Calculated properties

* Hf2Au3 (P4/nmm, #129): DFT-PBEsol V/N 18.3 Å³/atom
* CaB2TiO6 (R-3c, #167): MACE-MPA-0 (machine-learned potential) V/N 10.9 Å³/atom
* HfSn2 (I4/mmm): r2SCAN+rVV10+SOC V/N 22.2 Å³/atom
* KSc2F7 (Cmmm, #65): mBEEF V/N 14.4 Å³/atom
* Rb2AuF (Cmcm): DFT-PBEsol V/N 29.3 Å³/atom
* TiVCo2As2 (P-4m2, #115): PET-OMat-S (machine-learned potential) V/N 14.4 Å³/atom
* CuHg2GaTe4 (Cm, #8): HISS V/N 30.8 Å³/atom
* Cr5Cu (P2/m): DFT-HSE06 V/N 11.2 Å³/atom
* W2MoAl (Ama2, #40): DFT-r2SCAN V/N 15.3 Å³/atom
* bismuth oxytelluride (I4/mmm, #139): DFT-HSE06 V/N 20.1 Å³/atom
* Nb4GaSiN2 (P-6m2): DFT-r2SCAN V/N 13.9 Å³/atom
* zirconium germanate (Cmmm, #65): DFT-r2SCAN V/N 11.1 Å³/atom; vs experiment: ZrGeO4 (I41/a): volume = 10.41 Å³/atom (diffraction)
* CdZnSSe (P63mc, #186): DFT-PBEsol V/N 23.5 Å³/atom
* SrPt2GeAl (I-4m2, #119): DFT-HSE06 V/N 20.0 Å³/atom
* NiAlAs (F-43m, #216): DFT-r2SCAN V/N 14.8 Å³/atom
* orthorhombic beryllium silicon nitride (Pna21, #33), (001)-plane biaxial strain: +1.6%: DFT-PBEsol V/N 8.6 Å³/atom; vs experiment: unstrained BeSiN2 (Pna21): volume = 8.36 Å³/atom (diffraction)
* Ga2Al5As2Sb5 (R3m), -1.2% uniaxial strain along [0001]: PET-OMat-S (machine-learned potential) V/N 28.0 Å³/atom
* Fe3PdP (Pm-3m): DFT-PBEsol V/N 14.0 Å³/atom
* In2AlBAs4 (Amm2, #38), at 2 GPa: B1WC V/N 21.8 Å³/atom
* InAl4Sb5 (I-4, #82): DFT-r2SCAN V/N 30.5 Å³/atom
* KTlCu2Br2Cl2 (C2): DFT (LDA) V/N 25.2 Å³/atom
* TaHfW4Mo2 (P-4m2, #115): PET-MAD-S 1.6 (machine-learned potential) V/N 16.6 Å³/atom
* LaAgMg5 (P4/mmm, #123): PET-OMAD-S (machine-learned potential) V/N 24.9 Å³/atom
* BeCd2O3 (Imm2), -1.6% biaxial strain in the (001) plane: MS1 V/N 12.5 Å³/atom
* tantalum pentoxide (C2/m, #12): PET-OMAD-S+D3(BJ) (machine-learned potential) V/N 13.7 Å³/atom; vs experiment: Ta2O5 (Pmmm): volume = 12.73 Å³/atom (diffraction)
* BaRhZn2 (R-3m, #166): DFT-PBEsol V/N 22.7 Å³/atom
* PbGe5 (Cm, #8): DFT-r2SCAN V/N 25.8 Å³/atom
* Li2Hg2PSb (R3m, #160): DFT-HSE06 V/N 21.8 Å³/atom
* SnZnSeTe (Pmn21, #31): r2SCAN+rVV10 V/N 29.9 Å³/atom
* MgHgTe2 (P-4m2, #115), (001)-plane biaxial strain: +1%: BLYP V/N 38.0 Å³/atom
* Ba2La2InGa3Al4 (I4mm, #107): SG4 V/N 26.0 Å³/atom
* Li3Ag (Cmmm, #65): PET-OMAD-S (machine-learned potential) V/N 16.3 Å³/atom